Computed values

| compound | space group | theory | volume [Å³ per atom] | experimental value |
|---|---|---|---|---|
| trigonal Ti$_4$Sn$_2$C$_3$ | P$\bar{3}$m1, trigonal | r2SCAN | 13.7 | - |
| PbS2O6F2 | P-3 | optB86b-vdW | 15.0 | - |
| Ho2NiTe2 | P-4m2 | r2SCAN | 23.6 | - |
| tetragonal BaRh$_2$B$_2$ | I4/mmm, tetragonal | PBEsol | 17.0 | volume = 17.24 Å³/atom (diffraction) |
| Li2SrGe | Pmmn | PBE | 23.2 | - |
| zinc-blende ZnPo | - | HSE06+D3 | 30.4 | volume = 31.39 Å³/atom (diffraction) |
| PbSnF8 | Cmmm | r2SCAN+rVV10 | 13.4 | - |
| tetragonal ScZr$_2$Si$_4$Te$_2$ | I4/mmm, tetragonal | r2SCAN | 21.6 | - |